| Compound | Space group | Case | Functional | Remark | Result | expt. |
|---|---|---|---|---|---|---|
| monoclinic Hf₂ZrS₄Te₂ | C2/m | nanosheet, 1 ML | HSE06@PBE | - | valence band maximum below the vacuum level 6.0 eV | - |
| tetragonal BaPbTi₂O₆ | I4mm | - | PBE0 | - | computed largest energy gap near the Fermi level 3.941 eV; computed HOMO-LUMO gap 3.941 eV | - |
| YPtSb | F-43m | - | HSE06 | - | computed largest energy gap near the Fermi level 0.659 eV; computed HOMO-LUMO gap 0.659 eV | band gap = 0.16 eV (high-temperature resistivity) |
| tetragonal Cu₂S(001) surface | - | film 5.2 angstroms in thickness | r2SCAN | - | computed band-gap energy 1.4 eV | bulk Cu2S (chalcocite, P21/c): band gap = 1.2 eV (direct) |
| monoclinic HfSeTe | Cm | nanosheet, 1 ML | r2SCAN+rVV10 | - | work function Φ 4.9 eV | - |
| ScNb2VB4 | Amm2 | (010) surface, 5.0 Å film | r2SCAN | - | D(E) averaged from about 0.2 eV below to about 0.2 eV above EF 0.732 states/eV per atom | - |
| hexagonal Zr₂TiNb₃ | P6̄m2 | - | LAK | doubtful: it includes the strain energy of another functional's geometry | excess enthalpy over a mechanical mixture of P6̄m2 ZrTi₂ and P6̄m2 ZrNb₂ 19.77 meV atom⁻¹ | - |
| monoclinic In₂Ga₃AlN₆ | Pm | neutral In antisite on the Ga site (In(Ga)) (site 1 of 3), 24-atom cell, μi = μi(pure element) | PET-OMat-S (machine-learned potential) | - | defect formation energy 1.3 eV | - |
| SrCa2MgPb2 | Pmn21 | - | PBE | - | formation energy from the elements -0.4 eV atom⁻¹ | - |
| CoNiGeSi | P21 | - | r2SCAN | doubtful: it includes the strain energy of another functional's geometry | formation energy from the elements -0.2 eV atom⁻¹ | - |
| monoclinic InGaO₃ | - | - | MACE-MPA-0 (machine-learned potential) | - | bulk modulus K 124 GPa | - |
| Au3NbSe2S2 | Cmm2 | - | r2SCAN | - | bulk modulus K 36 GPa | - |
| fluorite CdF₂(111) surface | Fm3̄m | film 9.5 angstroms in thickness | HSE06@PBE | - | E_vac − E_CBM 4.9 eV | CdF2 (fluorite, Fm-3m): electron affinity = 4 eV (single crystal, photoemission yield) |
| A-type Lu₂O₃(0001) surface | P3̄m1 | film 11.4 angstroms in thickness | PBEsol | - | mean nearest-neighbour distance 2.219 angstrom; slab thickness between the outermost nuclei 9.887 angstrom; smallest interatomic separation 2.142 angstrom | - |
| cubic MnS | Fm3̄m | - | r2SCAN | doubtful | volume per atom 18 A^3/atom | MnS (F-43m): volume = 21.95 Å³/atom (diffraction) |
| tetragonal LaPd₂Sb₂(100) surface | P4/nmm | film 4.7 angstroms in thickness | r2SCAN | doubtful: the average over energy may be far from the value at the Fermi level itself, and can even change the other way | D(E) averaged from about 0.2 eV below to about 0.2 eV above EF 0.475 states/eV per atom | - |
| hexagonal La₂O₃ | P6/mmm | N-for-O substitution (N(O)), 1-in-18 doping, with +2% equibiaxial strain parallel to (0001) | PBEsol | - | substitution energy E_sub 5.4 eV | - |
| trigonal WMoSe₂Te₂ | P3m1 | P-for-Se substitution (P(Se)) (next to 3 W), x_P = 12.5% | LDA | doubtful | M_tot per cell 0.379 Bohr magnetons; maximum local spin moment 0.107 Bohr magnetons | - |
| RuRh5 | C2/m | (100) surface, 17.0 Å film | PBEsol | - | surface energy γ 2.7 J/m2 | - |
| face-centered cubic Au | - | - | PBE | - | unit-cell edge length a 4.154 angstrom; crystal density 18.26 g/cc; mean nearest-neighbour distance 2.937 angstrom; smallest interatomic separation 2.937 angstrom | a = 4.08 Å (fcc), density = 19.32 g/cm³ (cast) |
| monoclinic CuAlSi₂O₆ | C2/c | Ge-for-Al substitution (Ge(Al)), 1 of 4 replaced | AM05 | - | M_tot per cell 1 Bohr magnetons; maximum local spin moment 0.383 Bohr magnetons | - |
| Si7Ge | P-43m | - | GFN1-xTB (tight binding) | - | volume per atom 22 A^3/atom | - |
| cubic Rb₃NaMg₄F₁₂ | Im3̄m | neutral interstitial Cu atom (Cuᵢ), 40 atoms/cell | PBE+U+D3 | - | M_tot per cell 1 Bohr magnetons; maximum local spin moment 0.421 Bohr magnetons | - |
| tetragonal PtAl(110) surface | P4/mmm | film 13.7 angstroms in thickness | PBEsol | - | computed band-gap energy 0.0 eV | bulk PtAl (P213): band gap = 0 eV (a metal, no gap) |